Task: estimate the r2SCAN meta-GGA result for B2 AuLu ((111) plane strained biaxially by -3%).
Answer: atomic volume 21.0 Å^3/atom
In experiments on unstrained AuLu (Pm-3m), the volume is 21.35 Å³/atom (diffraction).

Task: estimate the GFN1-xTB (tight binding) result for ZnHgPb₆Se₈ (P2/m, no. 10) ((001) plane strained biaxially by +1.2%).
Answer: atomic volume 25.3 Å^3/atom

Task: estimate the PET-OMat-S (machine-learned potential) result for Mn6AuAlC2 (P4/mmm).
Answer: atomic volume 11.6 Å^3/atom

Q: What does GFN1-xTB (tight binding) give for ZnCo₃Si₅ (P3m1, no. 156) ((0001) plane strained biaxially by +3.6%)?
A: The atomic volume is 14.5 Å^3/atom.

Task: estimate the optB86b-vdW result for Pd2In (P63/mmc) (at 6 GPa).
Answer: atomic volume 16.1 Å^3/atom

Q: What does AM05 give for copper magnesium tin sulfide (P3̄m1, no. 164) (at p = 2 GPa)?
A: The atomic volume is 21.3 Å^3/atom.

Q: What does DFT (PBEsol) give for NiMoSi₄ (R3̄m, no. 166) (at p = 2 GPa)?
A: The atomic volume is 14.1 Å^3/atom.

Task: estimate the DFT (PBEsol) result for MnCdPI (Cm, no. 8).
Answer: atomic volume 23.7 Å^3/atom

Q: What does DFT (PBE) give for AlFeMnSb (P2₁, no. 4) (+3% axial strain in the [001] direction)?
A: The atomic volume is 15.0 Å^3/atom.

Q: What does SevenNet-0 (machine-learned potential) give for Nb3VO8 (Cmmm) (-2% uniaxial strain along [010]) (remark: not the ground state)?
A: The atomic volume is 12.0 Å^3/atom.

Q: What does DFT (PBEsol) give for tantalum mononitride (P6̄2m, no. 189)?
A: The atomic volume is 11.2 Å^3/atom.
Experiment gives it a volume of 11.34 Å³/atom (diffraction).

Q: What does DFT (PBEsol) give for Pb₅STe₄ (I4/mmm, no. 139) (at p = 1.5 GPa)?
A: The atomic volume is 31.0 Å^3/atom.